Computed values

Calculations on Zr2S3 (R-3, no. 148) with r²SCAN+rVV10 yield a volume of 21 Å³/atom.
Calculations on WY6O12 (R-3, no. 148) with r2SCAN yield a volume of 14 Å³/atom. Measurements on it find a volume of 13.45 Å³/atom (diffraction).
Calculations on Zn5Cu6Mg (C2/m, no. 12) with r2SCAN yield a volume of 13 Å³/atom.
Calculations on MoTl3F6 (C2/m, no. 12) with r²SCAN+U yield a volume of 19 Å³/atom.